DFT results

Mn5Ga2Ge (I-4m2, tetragonal), +2% biaxial strain in the (001) plane, other dimensions held / PBEsol (remark: not the ground state) / net spin moment 0.00 Bohr magnetons per atom
RbRuS2 (C2/c), at 1.5 GPa / r2SCAN / theoretical band gap Eg 0.00 eV
In2GaAl2BAs6 (P1, triclinic), Cm order with 30% unlike pairs / PET-OMAD-S+D3(BJ) (machine-learned potential) / volume 22.0 Å³ per atom
Ca3Ta2O3Se4 (P63) / r2SCAN / formation energy -2.20 eV atom⁻¹
Ba2Cu2MnO2Se2 (I4/mmm, tetragonal) / MS1 / net spin moment 0.48 Bohr magnetons per atom
Lu3O4Br (P4/mmm, tetragonal) / rSCAN / theoretical minimum vertical band gap 2.152 eV
cubic thallium cadmium fluoride / HSE06 / strong-absorption onset (α = 10 μm⁻¹) 5.631 eV / R(589 nm) 6.168 % / index of refraction n for 589 nm light 1.661 / imaginary part of the refractive index at 589 nm 0.000 / index of refraction n for 193 nm light 2.239 / imaginary part of the refractive index at 193 nm 0.486
ZrSn2Se3S3 (R3, rhombohedral) / r2SCAN+D3(BJ) / density 4.903 g/cc / mean nearest-neighbour distance 2.588 angstrom / lattice parameter along the a axis 6.508 angstrom / unit-cell edge length c 18.33 angstrom / Zr-site bond length averaged over the 6 nearest neighbours 2.664 angstrom
nitronium nitrate (dinitrogen pentoxide), at 1 GPa / MACE-MPA-0+D3(BJ) (machine-learned potential) / volume 12.0 Å³ per atom; vs experiment: N2O5 (P63/mmc) at ambient pressure: volume 11.89 Å³/atom (diffraction)
carbon ditelluride (Cmce, orthorhombic), at 3 GPa / r2SCAN+D3(BJ) / lowest optical-branch frequency at the BZ center (negative for an imaginary mode) 43.02 cm⁻¹
Ni2Co3In3 (P-62m, hexagonal), on the lattice of Pd2Co3In3 / r2SCAN / theoretical band gap Eg 0.00 eV
Ge4SiC (P3m1, trigonal), -3% biaxial strain in the (0001) plane, other dimensions held / GFN1-xTB (tight binding) / electronic DOS in a window of about ±0.2 eV centered on the Fermi energy 0.145 states/eV per atom / ΔE vs. the undeformed cell 20.31 meV atom⁻¹ / ⟨σ∥⟩ (tension positive) -6.198 GPa
Al5P2AsSb2 (Imm2, orthorhombic), at 6 GPa / HSE06 / theoretical minimum vertical band gap 1.468 eV
AsCl3 (R-3), at 4 GPa / DSH / theoretical minimum vertical band gap 5.529 eV
In7P4As3 (R3m, rhombohedral), R3m order with 29% unlike pairs / revPBE0 / theoretical band gap Eg 1.52 eV
lanthanum fluoride (P6_3/mmc, hexagonal), -1% uniaxial strain along [0001] / PBEsol / average lateral strain 0.203 %
WNi7 (Fm-3m, cubic) / LDA (VWN) / electronic DOS in a window of about ±0.2 eV centered on the Fermi energy 1.136 states/eV per atom
CH3N3O2Se (P-1), +1.6% biaxial strain in the (010) plane / HSE06+BSE / Eb (lowest direct exciton) 3.357 eV / first bright exciton energy EX 3.061 eV
xenon (Fm-3m, cubic) / r2SCAN+D3(BJ) / volume 61.2 Å³ per atom
SrCaCuP2 (Cmc2_1, orthorhombic) / PBEsol / theoretical band gap Eg 0.00 eV
CdIrNiGa (F-43m, cubic) / PET-OMat-S (machine-learned potential) / elastic tensor component C11 139.2 GPa / elastic tensor component C12 165.6 GPa / elastic tensor component C44 24.56 GPa
PdFe8Pt3 (P2/m, monoclinic) / HISS (remark: doubtful: the cell isn't fully relaxed) / net spin moment 2.27 Bohr magnetons per atom
VPtGa (Cmcm), -3% uniaxial strain along [010] / PBEsol / net spin moment 0.00 Bohr magnetons per atom
Mg3LuAl2N3O3 (C2/m) / r2SCAN / volume 9.8 Å³ per atom